With DFT-LDA, we obtain for ordered CdSe0.25Te0.75 [Pmm2, no. 25] a bulk modulus K of 48 GPa.

With EAM (force field), we obtain for CoAl2 [P-3m1] (remark: doubtful: it relaxed to a cell whose proportions differ from the given one's by over 8%) a bulk modulus K of 93 GPa.

With PET-MAD-S 1.6 (machine-learned potential), we obtain for ordered Sn0.5Ge0.25Si0.25 [C222, no. 21] a bulk modulus K of 64 GPa.

With DFT-LDA, we obtain for Pt3PdSi4 [Pm] a bulk modulus K of 197 GPa.

Calculations on full-Heusler Co2FeSi with DFT (PBE) yield a bulk modulus K of 203 GPa.

With DFT (PBEsol), we obtain for Ni [Fm-3m] a bulk modulus K of 234 GPa. When it is measured, the bulk modulus is 190 GPa (adiabatic).

With PET-OMAD-S (machine-learned potential), we obtain for the Ta-Rh compound Ta2Rh [I4/mcm, no. 140] a bulk modulus K of 219 GPa.

Calculations on ordered Mg0.5Zn0.5Se [R3m, no. 160] with DFT (PBEsol) yield a bulk modulus K of 55 GPa.

With DFT (PBEsol), we obtain for hafnium niobium nitride (HfNbN2) [P-6m2, no. 187] a bulk modulus K of 306 GPa.

Calculations on the Lu-In-Zn compound Lu2In3Zn3 [Pmm2, no. 25] with PET-OMAD-S (machine-learned potential) yield a bulk modulus K of 67 GPa.

With MACE-MPA-0 (machine-learned potential), we obtain for the Mn-Pd-Ni compound Mn2Pd3Ni3 [P-4m2, no. 115] a bulk modulus K of 157 GPa.

With DFT (PBEsol), we obtain for YAlO3 [R32] a bulk modulus K of 182 GPa. Measurements on YAlO3 (Pnma) find a bulk modulus of 192 GPa (isothermal equation of state from diffraction to 8.8 GPa).

Calculations on titanium niobium oxide (TiNbO4) [Pmn21, no. 31] with PET-OMat-S (machine-learned potential) yield a bulk modulus K of 206 GPa.

With DFT (PBE), we obtain for potassium lanthanum hafnium oxide (KLaHf2O6) [Fm-3m, no. 225] a bulk modulus K of 169 GPa.

Calculations on VZrTi2N4 [C2/m] with SevenNet-l3i5 (machine-learned potential) yield a bulk modulus K of 267 GPa.

Calculations on silver indium aluminum selenide (Ag2InAlSe4) [Ama2, no. 40] with MACE-MPA-0 (machine-learned potential) yield a bulk modulus K of 44 GPa.

With DFT (PBE), we obtain for palladium a bulk modulus K of 169 GPa. In experiments on it, the bulk modulus is 193.06 GPa (cubic, 298 K).

Calculations on cadmium silicon arsenide [Aem2, no. 39] with PET-OMAD-S (machine-learned potential) yield a bulk modulus K of 62 GPa.

With DFT (PBEsol), we obtain for wurtzite AlP [P63mc] a bulk modulus K of 87 GPa. As measured, AlP (F-43m) has a bulk modulus of 95 GPa.

With PET-OMat-S (machine-learned potential), we obtain for L12 TaIr3 a bulk modulus K of 308 GPa.

With MACE-MPA-0 (machine-learned potential), we obtain for the Ni-Ag-Sn compound Ni3Ag3Sn2 [Pmm2, no. 25] a bulk modulus K of 97 GPa.

Calculations on Pb3CGe2 [I-4m2, no. 119] with PET-OMat-S (machine-learned potential) yield a bulk modulus K of 47 GPa.

With PET-OMat-S (machine-learned potential), we obtain for HfNb2CN2 [P3m1, no. 156] a bulk modulus K of 266 GPa.

With optB88-vdW, we obtain for 1T-tin diselenide [P-3m1, no. 164] a bulk modulus K of 35 GPa.